Calculations on CsCl-type YRh with r²SCAN (remark: without LO-TO splitting) yield an ω_max(Γ) of 146 1/cm. With r²SCAN, we obtain for orthorhombic In2Al2AsSb3 [Pmm2] a direction-averaged hole mass m_h (harmonic mean) of 0.124 m0. Calculations on tetragonal Ca2CrO4 [I4/mmm] with PBE yield a DOS near E_F (about ±0.2 eV) of 0.354 states/eV per atom, a spin polarization ratio near the Fermi energy of 92.03 % and a maximum local spin moment of 1.798 μB. Calculations on hexagonal TiO2 [P6222] ((11-20) in-plane biaxial strain of -3%) with GFN1-xTB (tight binding) yield a ΔE vs. the undeformed cell of 7.596 meV per atom and an average in-plane normal stress (+ tensile, − compressive) of -2.333 GPa. Calculations on monoclinic MgZn3O4 [Cm] with PW91 yield a mean atomic volume of 12.3 Å3/atom. With SevenNet-l3i5 (machine-learned potential), we obtain for monoclinic InGa2Al3P6 [Cm] a mean atomic volume of 21.6 Å3/atom. Calculations on a sheet of ZrSnS4 with LDA yield an ionization potential of 6.63 eV. Calculations on In3ScO6 [R3] (+4.5% shear strain between [1-100] and [11-20]) with SCAN yield a computed band gap of 2.45 eV. Calculations on hexagonal GeSiC2 [P-6m2] ([0001] axis strained uniaxially by +0.5%) with PBEsol+D3(BJ)-ATM yield a static relative permittivity of 19.8. Calculations on LaFeO3 [Pm-3m] with PBE yield a mean atomic volume of 11.6 Å3/atom. Experimentally, LaFeO3 (Pnma) has a volume of 12.11 Å³/atom (diffraction). With HSE06, we obtain for CaMgSi [Pnma] (remark: doubtful: the step to a band edge, which was taken from another method's bands, may not hold here) a computed E_g (direct) of 0.320 eV. Measurements on it find a band gap of 0.26 eV (photoemission). With PBE, we obtain for a free-standing 2D crystal of Pb2TeSe a computed E_g (direct) of 1.089 eV. With PBE0, we obtain for PbSnO3 [Amm2] a computed band gap of 3.05 eV. Experiment gives PbSnO3 (Fd-3m) a band gap of 2.8 eV (powder, UV-vis diffuse reflectance). Calculations on tetragonal ZrMoN2 [P4/mmm] with LDA yield a mean atomic volume of 10.6 Å3/atom. With PBEsol, we obtain for orthorhombic TiTaNb2Co4 [Amm2] ([001] axis strained uniaxially by +0.8%) a DOS near E_F (about ±0.2 eV) of 0.931 states/eV per atom, a ΔE vs. the undeformed cell of 0.406 meV per atom and a uniaxial normal stress (compression negative) of 1.274 GPa. Calculations on triclinic Mg3CdGe2Si2N8 [P1] (constrained to the Mg3ZnGe2Si2N8 lattice) with r²SCAN yield an effective mass of electrons of 0.32 m0. Calculations on trigonal Al3NPAs [P3m1] ([0001] axis strained uniaxially by -1.5%) with r2SCAN+D3(BJ) yield a computed band gap of 0.00 eV. With LDA, we obtain for trigonal Ca3SnCl8 [P3m1] a computed E_g (direct) of 2.776 eV. With PBE, we obtain for rhombohedral KYF4 [R-3m] (shear strain of +1.5% between the [0001] and [1-100] directions) (remark: without LO-TO splitting) an ω_max(Γ) of 436 1/cm. With PBEsol, we obtain for tetragonal InGa2As3 [I-4m2] ((001) in-plane biaxial strain of -0.8%) an a-axis length of 4.066 angstrom, a lattice parameter c of 17.61 angstrom, a mass density of 5.465 g/cm³, an average nearest-neighbor distance of 2.484 angstrom, a shortest As–neighbor distance in the first coordination shell of 2.459 angstrom and a longest As bond length in the first coordination shell of 2.601 angstrom. With PBE, we obtain for cubic SrZrO3 (remark: without LO-TO splitting) an ω_max(Γ) of 539 1/cm. With LDA, we obtain for rhombohedral RbCd4P3 [R-3m] a mean atomic volume of 23.7 Å3/atom. Calculations on rhombohedral TaNb4N5 [R-3m] (pressurized to 3 GPa) with PBE yield a relative volume variation of -0.950 %. Calculations on a free-standing 2D crystal of In2TeSe (biaxial in-plane strain ε = +1.5%) with LDA (remark: doubtful) yield a CBM depth below vacuum of 4.85 eV.